{"compound": "Cs4CaPb3Br12", "space_group": "Im-3m", "method": "LDA", "remark": "doubtful: it includes the strain energy of another functional's geometry", "formation energy per atom [eV atom⁻¹]": -1.68}
{"compound": "Ta2W3VC6", "space_group": "Cm", "method": "WC", "remark": "doubtful: it includes the strain energy of another functional's geometry", "formation energy per atom [eV atom⁻¹]": -0.25}
{"compound": "Hf2GeO6", "space_group": "Immm", "method": "PBEsol", "formation energy per atom [eV atom⁻¹]": -2.64}
{"compound": "chalcopyrite MgSiN2", "method": "LDA", "formation energy per atom [eV atom⁻¹]": -1.50}
{"compound": "MoVSeTe3", "space_group": "P3m1", "method": "LDA", "remark": "doubtful: it includes the strain energy of another functional's geometry", "formation energy per atom [eV atom⁻¹]": -0.37}
{"compound": "AlB2-type MgB2", "space_group": "P6/mmm", "method": "LDA", "formation energy per atom [eV atom⁻¹]": -0.16, "experiment": "formation enthalpy = -51.5 kJ/mol (calorimetry)"}
{"compound": "Mg4S2SeTe", "space_group": "P3m1", "method": "PBEsol", "formation energy per atom [eV atom⁻¹]": -1.19}
{"compound": "tetragonal CuMnAs", "space_group": "P4/nmm", "method": "LDA", "remark": "doubtful: it includes the strain energy of another functional's geometry", "formation energy per atom [eV atom⁻¹]": 0.08}
{"compound": "RuRhAl2", "space_group": "P4/mmm", "method": "LDA", "formation energy per atom [eV atom⁻¹]": -0.94}
{"compound": "ordered BaZrS0.5Se2.5", "space_group": "Amm2", "method": "PBE", "formation energy per atom [eV atom⁻¹]": -1.64}
{"compound": "CuSiO3", "space_group": "Ibam", "method": "MACE-MPA-0+D3(BJ) (machine-learned potential)", "formation energy per atom [eV atom⁻¹]": -1.97}
{"compound": "ordered AlP0.25As0.75", "space_group": "Amm2", "method": "PBEsol", "formation energy per atom [eV atom⁻¹]": -0.47}
{"compound": "AlIn3N4", "space_group": "Pmm2", "method": "LDA", "formation energy per atom [eV atom⁻¹]": -0.08}
{"compound": "Ni2Pt2GeSi3", "space_group": "Pm", "method": "PBE", "formation energy per atom [eV atom⁻¹]": -0.53}
{"compound": "FeCl2", "space_group": "C2/m", "method": "SevenNet-0 (machine-learned potential)", "remark": "not the ground state; doubtful: it includes the strain energy of another functional's geometry", "formation energy per atom [eV atom⁻¹]": -0.82, "experiment": "FeCl2 (lawrencite, R-3m): formation enthalpy = -341.8 kJ/mol (298 K)"}
{"compound": "Nb4Sb2O", "space_group": "P-6m2", "method": "WC", "formation energy per atom [eV atom⁻¹]": -0.44}